Simulation summary

Experimentally, unstrained SiO2 (rutile (stishovite), P42/mnm) has a highest zone-centre phonon of 967 cm⁻¹ (Raman scattering).
Q: What does PBEsol give for orthorhombic tridymite (SiO2) (space group C2221) (-2% biaxial strain in the (100) plane) (remark: without LO-TO splitting)?
A: The highest zone-center phonon is 1245 cm⁻¹.